Simulation summary

compound & symmetry & theory & result & measured \\
\hline
orthorhombic Ni1 Pb2 S5 U1 & Cmc2$_1$ & DFT (r2SCAN) & mean Bader basin volume (Pb) 24.3 Å³; mean Bader basin volume (Ni) 12.5 Å³; mean Bader basin volume (U) 18.8 Å³; mean Bader basin volume (S) 26.4 Å³ & - \\
rhombohedral Pd2 Pt7 Sr3 & R$\bar{3}$m & DFT (r2SCAN) & nearest neighbours (Pd–Pt) 2.70 Å; nearest neighbours (Pt–Pt) 2.72 Å; nearest neighbours (Sr–Pt) 3.13 Å; nearest neighbours (Sr–Pd) 3.15 Å & - \\
pliniusite (Ca$_5$V$_3$O$_{12}$F) & - & r2SCAN shifted to the HSE06 gap & refractive index at long wavelengths 1.89; electronic permittivity 3.58; refractive index at 589 nm 1.93; birefringence at long wavelengths 0.008; birefringence at 589 nm 0.010; Abbe number 33 & - \\
trigonal Ga1 Sn1 Sr1 & P3m1 & DFT (r2SCAN) & mean Bader basin volume (Sr) 21.2 Å³; mean Bader basin volume (Ga) 28.0 Å³; mean Bader basin volume (Sn) 37.3 Å³ & - \\
cubic Al2 Co6 Y3 & Im$\bar{3}$m & DFT (r2SCAN) & log moment slope with log volume 1.17; hydrostatic bulk modulus 101 GPa & - \\
monoclinic Fe1 Mo1 O4 & P2$_1$/c & hybrid DFT (HSE06) & calculated least direct gap 2.71 eV & - \\
K4AuHCl2 & P2/m & r2SCAN + spin-orbit coupling & valence spin splitting 0.00 meV; valence spin splitting coefficient α 0.00 eV Å; conduction spin splitting 0.00 meV; conduction spin splitting coefficient α 0.00 eV Å & - \\
LiTlMoO4 & Cm & DFT (r2SCAN) & calculated least direct gap with spin-orbit coupling 4.21 eV & - \\
tetragonal ordered Cd$_{0.2}$Zn$_{0.8}$Se & I$\bar{4}$m2 & r2SCAN + spin-orbit coupling & r2SCAN gap with the coupling 1.47 eV & Cd0.2Zn0.8Se (alloy, zincblende, F-43m): band gap 2.37 eV (film, 300 K, spectroscopic ellipsometry) \\
rhombohedral In1 S1 Sc1 Se1 & R3m & r2SCAN + spin-orbit coupling & valence spin splitting 0.00 meV; conduction spin splitting 4 meV; conduction spin splitting coefficient α 0.09 eV Å & - \\
orthorhombic Ag1 Au1 Zn14 & Amm2 & DFT (r2SCAN) & width of hyperbolic range 0.00 eV; mean interband ε2 from 800 to 2500 nm 61 & - \\
Sc2Pd2Si & C2/c & DFT (r2SCAN) & resistivity times mean free path along worst axis 35.0 ×10⁻¹⁶ Ω m² & - \\